Computed values

| compound | space group | system | method | calculated energy band gap [eV] | measured |
|---|---|---|---|---|---|
| tetragonal CuSc<sub>3</sub>P<sub>2</sub>Te<sub>2</sub> | No. 115 | - | HISS | 1.72 | - |
| In3AlP2N2 | Pmm2 | - | LDA | 0.00 | - |
| cubic ordered Sc<sub>0.75</sub>Al<sub>0.25</sub>N | No. 221 | under an applied pressure of 6 GPa | HSE06 | 1.40 | - |
| hexagonal Hf<sub>4</sub>SbC<sub>2</sub>As | No. 187 | - | HSE06 | 0.00 | - |
| orthorhombic Mg<sub>2</sub>SiO<sub>4</sub> | No. 36 | - | LC-ωPBE | 12.63 | Mg2SiO4 (forsterite, Pnma): band gap 8.4 eV (single crystal) |
| rhombohedral MgCd<sub>5</sub>ZnTe<sub>7</sub> | No. 160 | - | PBEsol+D3 | 0.81 | - |
| ScAgTe2 | R3m | - | r2SCAN | 0.50 | - |
| trigonal CaAs<sub>2</sub>O<sub>6</sub> | No. 162 | - | LDA | 3.74 | - |
| rhombohedral AlB<sub>4</sub>N<sub>4</sub>P | No. 160 | - | HSE12s | 0.54 | - |
| rocksalt NaBr | No. 225 | - | HSE06@PBE | 5.31 | band gap 7.5 eV (NaCl structure) |
| SrRuO3 | I4/mcm | -1% biaxial strain in the (110) plane | HSE06 | 0.00 | unstrained SrRuO3 (Pnma): band gap 0 eV (a metal, no gap) |
| monoclinic Ca<sub>2</sub>Ti<sub>3</sub>O<sub>8</sub> | No. 12 | under an applied pressure of 15 GPa | HSE06 | 4.51 | - |
| tetragonal La<sub>4</sub>SnPb<sub>3</sub>O<sub>4</sub> | No. 107 | - | HSE12s+SOC | 0.00 | - |
| trigonal HfZr<sub>3</sub>Ti<sub>2</sub>N<sub>6</sub> | No. 164 | - | r2SCAN+SOC | 0.00 | - |
| B3As2Sb | Imm2 | - | HSE06 | 1.46 | - |
| rhombohedral Ga<sub>5</sub>PN<sub>3</sub>Sb | No. 160 | - | PBEsol | 0.00 | - |